PBEsol run on MoReSe4, 2D form, +0.5% biaxial strain in its plane finished: density of states within about 0.2 eV of the Fermi level = 0.439 states/eV per atom, energy relative to the unstrained cell = 0.529 meV/atom, mean in-plane stress, positive in tension = 0.568 N/m
PBEsol run on palladium finished: volume = 14.5 Å³/atom [measured: volume = 14.71 Å³/atom (diffraction)]